First-principles data

Rb2NiP2 (Cmcm)
functional: DD-r2SCANH with spin-orbit coupling
smallest vertical gap relative to the band gap E$_{g}$, both from DD-r2SCANH: 0.12 eV

P$_{4}$O$_{4}$S$_{6}$ (P$\bar{4}$2$_{1}$c)
functional: r2SCAN+D4
crystal density: 2.22 g/cc
E$_{compound}$ − E$_{competing}$ phases: 147 meV/atom

zircon-type TaBO$_{4}$
functional: r2SCAN, Reuss's bound at 300 K
B$_{R}$ (300 K, r2SCAN): 284 GPa

Rb$_{2}$AgPS$_{4}$ (Ibam)
functional: r2SCAN+rVV10
calculated energy band gap: 2.24 eV
lab value: Rb2AgPS4 (P-1): band gap = 2.6 eV (298 K, diffuse reflectance)

Gd$_{3}$IrAuIn (P3m1)
functional: r2SCAN
largest site-resolved magnetic moment: 7.16 μB
magnetisation μ$_{0M}$: 0.00 T
absolute spin polarisation at the Fermi level: 0.0 %
FM stabilisation energy against the most favourable competing order: -4 meV per magnetic atom

LiB$_{2}$ (P6/mmm)
functional: r2SCAN
compression modulus: 105 GPa

half-Heusler LiCaP (F-43m)
functional: an optimally tuned hybrid
calculated energy band gap: 3.03 eV

Cs$_{3}$Gd$_{2}$Cl$_{9}$ (P$\bar{3}$m1)
functional: r2SCAN+rVV10
volume: 32.2 Å3/atom

scheelite LiLuF$_{4}$
functional: r2SCAN+rVV10
crystal density: 6.33 g/cc
E$_{compound}$ − E$_{competing}$ phases: -11 meV/atom
cohesion energy: 5.67 eV/atom
lab value: density = 6.186 g/cm³ (scheelite, 300 K)

ScP$_{3}$O$_{9}$ (R32)
functional: r2SCAN
r2SCAN-calculated ε$_{inf}$: 2.14

K$_{2}$CoFe$_{2}$O$_{6}$ (C222)
functional: r2SCAN+U
calculated E$_{g}$ (direct): 1.77 eV

Na$_{2}$Ir$_{3}$Pt$_{3}$B$_{4}$ (P6/mmm)
functional: r2SCAN
calculated energy band gap: 0.00 eV

Bi2Ti2O5Se2 (I4/mmm)
functional: HSE06
formation enthalpy: -1.93 eV/atom

ScPtCu (Cmcm)
functional: r2SCAN
net spin moment: 0.00 Bohr magnetons per atom

B$_{5}$P (P4mm)
functional: r2SCAN
crystal density: 1.77 g/cc
cohesion energy: 5.63 eV/atom

HfMoSb$_{4}$ (Cm)
functional: r2SCAN
net spin moment: 0.00 Bohr magnetons per atom

CaC$_{2}$ (Immm)
functional: HSE06
calculated E$_{g}$ (direct): 3.78 eV

Ta$_{2}$BC (Cmcm)
functional: r2SCAN
rigidity modulus: 179.1 GPa
modulus of elasticity in tension: 448 GPa

Ba2LuSbO6 (Fm-3m)
functional: r2SCAN
exothermicity of the CO$_{2}$ uptake reaction: 1.41 eV per molecule
first-step gravimetric CO$_{2}$ capacity: 11.0 %

NbS2Br2 (C2/m)
functional: r2SCAN
formation enthalpy: -1.01 eV/atom

CsRbFe$_{2}$Te$_{4}$ (Cm), double counting: fixed, kelvin: 600
functional: PBEsol+DMFT at 600 K with a fixed double counting, paramagnetic
largest persistent on-site moment along one axis in the paramagnetic DMFT solution: 2.5 μB
maximum root-mean-square z component of the instantaneous local moment in DMFT: 2.75 μB

La3Mn4Al4 (I4/mmm)
functional: r2SCAN
crystal density: 4.87 g/cc
E$_{compound}$ − E$_{competing}$ phases: 43 meV/atom
cohesion energy: 3.83 eV/atom
total DOS at the Fermi energy: 0.40 per eV per atom

Li2CoH7 (Imm2)
functional: r2SCAN
volume: 7.0 Å3/atom

CuRh$_{2}$O$_{6}$ (Pnnm), nonmagnetic calculation
functional: r2SCAN
compression modulus: 192 GPa

shandite-type Pd$_{3}$Pb$_{2}$S$_{2}$
functional: PBEsol
formation enthalpy: -0.44 eV/atom

Cs$_{6}$PdPt$_{2}$ (Immm)
functional: PBE
crystal density: 4.96 g/cc
cohesion energy: 2.13 eV/atom

Mn$_{2}$CoAs$_{2}$ (P2$_{1}$/m)
functional: r2SCAN
crystal density: 6.81 g/cc
E$_{compound}$ − E$_{competing}$ phases: 84 meV/atom
cohesion energy: 3.68 eV/atom
total DOS at the Fermi energy: 0.46 per eV per atom

HfZrO$_{4}$ (I4$_{1}$md)
functional: r2SCANh
net spin moment: 0.00 Bohr magnetons per atom

rhombohedral graphite (C) (R$\bar{3}$m)
functional: r2SCAN+rVV10
formation enthalpy: 0.00 eV/atom
lab value: C (diamond, Fd-3m): formation enthalpy = 1.9 kJ/mol (298 K, calorimetry)

Zn$_{2}$SnGeN$_{4}$ (Pmn2$_{1}$)
functional: r2SCAN
formation enthalpy: -0.20 eV/atom

Rb$_{2}$TlReO$_{6}$ (Fm$\bar{3}$m)
functional: r2SCAN
net spin moment: 0.00 Bohr magnetons per atom

K$_{2}$PtBr$_{6}$ (I4/m)
functional: r2SCAN+rVV10
volume: 29.5 Å3/atom
lab value: K2PtBr6 (Fm-3m): volume = 30.80 Å³/atom (diffraction)